Q: What does PET-OMat-S (machine-learned potential) give for Pd<sub>8</sub>Sn<sub>3</sub>Pb (Pm) (uniaxial strain ε = -3% along [100])?
A: The E<sub>strain</sub> is 3.276 meV per atom and the uniaxial stress σ (positive in tension) is -2.146 GPa.

Task: estimate the PET-OMat-S (machine-learned potential) result for Au<sub>4</sub>Ga (I-42m).
Answer: mean atomic volume 19.3 A^3/atom

Q: What does HSE06+D3 give for C<sub>7</sub>H<sub>5</sub>Bi (Pc) (remark: doubtful: two programs disagree under rVV10)?
A: The ∠(a, c) of the conventional cell is 94.08 deg.

Q: What does rev-vdW-DF2 give for CO<sub>2</sub> (carbon dioxide) (Pnma) (pressure: 1 GPa)?
A: The mean atomic volume is 13.5 A^3/atom.
Experiment gives CO2 (Pa-3) at ambient pressure a volume of 14.82 Å³/atom (150 K, diffraction).

Task: estimate the AM05 result for Ga<sub>2</sub>TeSe<sub>4</sub> (I4/m) (uniaxial strain ε = -1% along [001]).
Answer: calculated energy gap 1.45 eV

Q: What does HSE06 give for RhCo<sub>3</sub>Ni<sub>2</sub>Ga<sub>6</sub> (I4/mmm) (remark: doubtful)?
A: The magnetization M is 0.38 μB/atom.

Task: estimate the TPSS result for Sr<sub>2</sub>BiTaO<sub>6</sub> (Fm-3m).
Answer: harmonic mean of the directional hole effective masses 0.357 m₀

Q: What does LDA give for ZnY<sub>2</sub>GeN<sub>4</sub> (I-42m)?
A: The K<sub>0</sub> is 136 GPa.

Q: What does optPBE-vdW give for Hf<sub>2</sub>TiS<sub>6</sub> (P-31m)?
A: The K<sub>0</sub> is 35 GPa.

Q: What does r²SCAN give for Cr3Ni (Pm-3n) (+1% biaxial strain in the (001) plane, other dimensions held)?
A: The electronic DOS in a window of about ±0.2 eV centered on the Fermi energy is 1.437 states/eV per atom, the E<sub>strain</sub> is 4.375 meV per atom and the average in-plane stress (σ<sub>xx</sub> + σ<sub>yy</sub>)/2 (tensile > 0) is 6.188 GPa.

Q: What does rSCAN give for TlCdCrBr6 (P312)?
A: The maximum spin magnetic moment on a single atom is 2.816 Bohr magnetons.

Task: estimate the GGA-PBEsol result for Ti7Mn2 (C2/m) (+1.6% biaxial strain in the (001) plane, other dimensions held).
Answer: calculated energy gap 0.00 eV

Q: What does rev-vdW-DF2 give for RbMnSb (P4/nmm)?
A: The maximum spin magnetic moment on a single atom is 3.779 Bohr magnetons.
Measurements on RbMnSb (P4/nmm) find an ordered moment of 4.22 μB (for Mn, at 9.9 K, by neutron diffraction).

Q: What does optB88-vdW give for Zn<sub>8</sub>Sn (I4/mmm) (remark: doubtful: it includes the strain energy of another functional's geometry)?
A: The E<sub>f</sub> is 0.09 eV/atom.

Task: estimate the r²SCAN result for ordered In<sub>0.75</sub>Ga<sub>0.25</sub>Sb (R-3m).
Answer: E<sub>f</sub> -0.01 eV/atom

Task: estimate the HSE06 result for CsAuSe2 (P4/mbm) (at 0.5 GPa).
Answer: mean atomic volume 32.6 A^3/atom